Q: What does vdW-DF3-opt2 give for ordered Ta1.5Nb0.5Ru (Amm2)?
A: The formation energy is -0.25 eV/atom.

Task: estimate the DFT-r2SCAN result for HfZr2NbN4 (I-4m2).
Answer: density of states within about 0.4 eV of the Fermi level 0.384 states/eV per atom

Task: estimate the DFT-PBEsol result for titanium replacing tin in A15 Mo3Sn (Pm-3n) (1-in-8 replacement).
Answer: density of states within about 0.4 eV of the Fermi level 0.596 states/eV per atom

Q: What does DFT-r2SCAN give for Si substituting for Al in TiW2AlC2 (P63/mmc) (1 in 8)?
A: The density of states within about 0.4 eV of the Fermi level is 0.433 states/eV per atom.

Q: What does DFT-PBEsol give for CaMgNi2In4 (Amm2)?
A: The bulk modulus is 72 GPa.

Task: estimate the DFT-r2SCAN result for the (100) facet of MnRh2Sb (I4/mmm) (4.1 Å thick layer).
Answer: mean distance to the nearest neighbour 2.610 Å, distance between the film's outermost nuclei 2.311 Å and shortest distance between two atoms 2.603 Å

Task: estimate the SOGGA11-X result for ordered CuInSi0.5Ge0.5Se4 (C2) (remark: doubtful: it includes the strain energy of another functional's geometry).
Answer: energy of mixing from CuInSiSe4 and CuInGeSe4 in the I-4 structure 0.370 meV/atom

Q: What does SCAN+rVV10 give for RuO2 (P42/mnm)?
A: The density of states within about 0.2 eV of the Fermi level is 0.485 states/eV per atom.

Q: What does r2SCAN+SOC give for the (11-20) facet of AuSn2Sb (R-3m) (6.3 Å thick layer)?
A: The work function is 4.37 eV.

Task: estimate the DFT-r2SCAN result for molybdenum replacing aluminum (6-fold site) in brownmillerite-type Ca2Al2O5 (1-in-8 replacement).
Answer: net spin moment of the cell 3 μB

Q: What does r2SCAN+rVV10 give for ordered NbSe0.25S1.75 (P3m1)?
A: The density of states within about 0.4 eV of the Fermi level is 0.518 states/eV per atom and the energy of mixing from NbSe2 and NbS2 in the P-3m1 structure is 0.441 meV/atom.

Q: What does DFT-HSE06 give for the (110) facet of Sc3CoZn2 (P4/mmm) (9.0 Å thick layer)?
A: The net magnetic moment is 0.06 μB/atom.

Task: estimate the BLYP result for Hf2NbB6 (P6/mmm).
Answer: volume 10.1 Å³/atom

Task: estimate the N12 result for the (110) facet of Fe2Ni3Cu (P4/mmm) (5.3 Å thick layer).
Answer: work function 4.37 eV

Task: estimate the MS-B86bl result for nickel replacing titanium in ordered Zr0.5Ti0.5Te2 (P2/m) (1-in-4 replacement) (remark: doubtful: it includes the strain energy of another functional's geometry).
Answer: substitution energy 2.43 eV

Task: estimate the DFT-PBEsol result for hafnium replacing europium in EuLaI4 (C2/c) (1-in-4 replacement).
Answer: substitution energy 4.57 eV

Task: estimate the DFT-r2SCAN result for CoPS (P21/c).
Answer: mean electron effective mass 1.51 m_e

Q: What does vdW-DF3-opt1 give for the (110) surface of InAlBi2 (I-42d) (7.0 Å film) (remark: doubtful: it includes the strain energy of another functional's geometry)?
A: The surface energy is 0.47 J/m2.

Task: estimate the PET-OMat-S (machine-learned potential) result for MgAg3Ga3 (R-3).
Answer: elastic constant C44 16.69 GPa, Poisson's ratio (Hill average) 0.325, longitudinal speed of sound in a polycrystal 3.626 km/s, transverse speed of sound in a polycrystal 1.846 km/s and elastic Debye temperature 227.0 K

Task: estimate the DFT-HSE06 result for ordered Ba0.5Sr0.5Te (P4/mmm).
Answer: volume 40.8 Å³/atom

Task: estimate the DFT-PBEsol result for the neutral hydrogen interstitial in HfFeCo4 (F-43m) (24-atom supercell, elemental reference states).
Answer: formation energy 0.05 eV

Task: estimate the DFT-r2SCAN result for the (0001) facet of Pt2AgTe3 (P-3m1) (10.3 Å thick layer).
Answer: surface energy 0.17 J/m2

Q: What does DFT-r2SCAN give for ZrTiCu (P4/nmm)?
A: The lattice constant a is 3.076 Å and the lattice constant c is 10.87 Å.

Task: estimate the DFT-r2SCAN result for K substituting for La (site 1 of 2) in cubic La2O3 (Ia-3) (1 in 16).
Answer: lattice constant a 11.41 Å, mean distance from the doped site to its 6 nearest neighbours 2.737 Å and change in volume per atom 0.932 %

Task: estimate the DFT-r2SCAN result for ordered Mg2Si0.25Ge0.75 (Pm-3m).
Answer: mean electron effective mass 0.24 m_e

Q: What does DFT-r2SCAN give for the neutral nitrogen interstitial in ordered LaPt2Ge0.5Si1.5 (P-4m2) (calculated in a cell of 30 atoms)?
A: The density of states within about 0.4 eV of the Fermi level is 0.386 states/eV per atom.

Q: What does DFT-PBEsol give for the (10-10) facet of MnHfF6 (R-3) (8.3 Å thick layer)?
A: The electron affinity is 4.13 eV.

Q: What does r2SCAN+rVV10 give for zinc replacing indium in CaInCl3 (Cmcm) (1-in-6 replacement)?
A: The net spin moment of the cell is 1 μB and the largest spin moment on one atom is 0.387 μB.

Q: What does MACE-MPA-0 (machine-learned potential) give for a neutral Ag vacancy (site 2 of 3) in Ag6TaNbS8 (P-4m2) (32-atom cell, from the pure elements)?
A: The formation energy is 0.42 eV.

Task: estimate the DFT-HSE06 result for zirconium replacing yttrium in YSc7 (Fm-3m) (1-in-4 replacement).
Answer: substitution energy -0.32 eV

As measured, TiO2 (Pbca) has a volume of 10.72 Å³/atom (diffraction).
Q: What does DFT-r2SCAN give for brookite (TiO2)?
A: The volume is 10.7 Å³/atom.

Task: estimate the evGW0@r2SCAN result for a nanosheet of CaSn2S5 (Pmmn) (1 layer thick).
Answer: calculated band gap 3.85 eV